| crystal | space group | case | functional | remark | result | measured |
|---|---|---|---|---|---|---|
| K2RbSc3Se6 | Cm | - | PET-MAD-S 1.6+D3(BJ) (machine-learned potential) | without LO-TO splitting | ω_max(Γ) 291 cm⁻¹ | - |
| HgZnSSe | P3m1 | biaxially strained by +2% in the (0001) plane | PET-MAD-S 1.6+D3(BJ) (machine-learned potential) | - | cell volume per atom 24.5 A^3/atom | - |
| NbWO4 | Cmmm | - | hybrid DFT (HSE06) | - | D(E) averaged from about 0.2 eV below to about 0.2 eV above E_F 0.359 states/eV per atom | - |
| BeZn3Se2STe | Cm | - | DFT (PBEsol) | - | conduction-band effective mass 0.17 m_0 | - |
| LaNi2Ga5 | Immm | - | DFT (PBEsol) | - | computed band gap 0.00 eV | - |
| PdTeSe | Pmn21 | - | PET-MAD-S 1.6 (machine-learned potential) | - | E_form -0.29 eV/atom | - |
| TiTa3 | C2/m | - | DFT (PBEsol) | - | cell volume per atom 17.3 A^3/atom | - |
| Cs2AgAuTe2 | P-6m2 | ε = +1% along [0001], all other strain components zero | DFT (PBEsol) | - | ΔE vs. the undeformed cell 0.371 meV atom⁻¹; axial stress under uniaxial loading (tensile positive) 0.329 GPa | - |
| Bi4SSe3Te2 | R3m | - | PBEsol+D3(BJ) | - | computed minimum direct band gap 0.576 eV | - |
| CaY2InN | P4/mmm | - | DFT (PBEsol) | - | B_0 81 GPa | - |
| ordered Sn0.25Si0.75 | Pmmn | biaxially strained by -2.25% in the (010) plane | B1WC | - | ΔE vs. the undeformed cell 13.43 meV atom⁻¹; average in-plane stress (σ_xx + σ_yy)/2 (tensile > 0) -4.111 GPa | - |
| ScTlSnBr6 | P312 | -1.5% [1-100] uniaxial strain | SevenNet-l3i5 (machine-learned potential) | - | ΔE vs. the undeformed cell 0.215 meV atom⁻¹; axial stress under uniaxial loading (tensile positive) -0.114 GPa | - |
| SrRuFeB2 | I-4m2 | - | DFT (r2SCAN) | - | frequency of the lowest Γ-point optical mode (negative values denote imaginary frequencies) 94.47 cm⁻¹ | - |
| AlB2-type vanadium diboride | P6/mmm | - | DFT (r2SCAN) | - | cell volume per atom 7.8 A^3/atom | volume = 7.82 Å³/atom (diffraction) |
| InBiTe2 | R-3m | - | HSE12 | - | frequency of the lowest Γ-point optical mode (negative values denote imaginary frequencies) 28.44 cm⁻¹ | - |
| AgCuAl4 | P4/mmm | - | r2SCAN+D3(BJ) | - | cell volume per atom 16.8 A^3/atom | - |
| Cs2PuBr6 | P-3m1 | - | hybrid DFT (HSE06) | - | magnetic moment per atom 0.44 μB/atom | - |
| Ba2Ga2TaNbO10 | P-1 | +2.4% biaxial strain in the (001) plane | r2SCAN+SOC | - | computed minimum direct band gap 3.654 eV | - |
| Hg3SnSeTe3 | P4/mmm | - | OFR2 | - | D(E) averaged from about 0.2 eV below to about 0.2 eV above E_F 0.408 states/eV per atom | - |
| InMnGaF6 | P312 | biaxially strained by +3% in the (0001) plane | hybrid DFT (HSE06) | - | magnetic moment per atom 0.56 μB/atom | - |
| rhombohedral lanthanum aluminate | R-3c | - | DFT (r2SCAN) | without LO-TO splitting | ω_max(Γ) 768 cm⁻¹ | - |
| Na2LiInBr2Cl4 | P1 | +1.6% [100] uniaxial strain | DFT (PBEsol) | - | ΔE vs. the undeformed cell 0.590 meV atom⁻¹; axial stress under uniaxial loading (tensile positive) 0.446 GPa | - |
| A15 trichromium silicide | - | biaxially strained by -2.4% in the (110) plane | DFT (r2SCAN) | - | cell volume per atom 10.9 A^3/atom | unstrained Cr3Si (Pm-3n): volume = 11.81 Å³/atom (diffraction) |
| SrLa2HfO6 | R3 | - | MACE-MPA-0 (machine-learned potential) | - | B_0 107 GPa | - |